## zincblende InP, +1% isotropic strain within the (110) plane
LDA+SOC results
cell volume per atom: 25.0 Å³/atom
experiment: unstrained InP (F-43m): volume = 25.41 Å³/atom (diffraction)